DFT results

Crystal, Space group, System, Theory, Result, experiment
Cu2ZnSnS4, Pmn21, -1.2% biaxial strain in the (010) plane, DFT-HSE06, maximum first-shell Cu–neighbour separation r_max 2.338 Å; strain perpendicular to the (010) plane 1.020 %, -
orthorhombic FeCoPtNi, "Pmmm, no. 47", +0.5% uniaxial strain parallel to [010], DFT-PBEsol, net magnetic moment μ 1.39 μ_B/atom, "unstrained Fe0.25Co0.25Ni0.25Pt0.25 (alloy, Fm-3m): saturation moment per atom = 1.456 μB (50 K, isothermal magnetization curve)"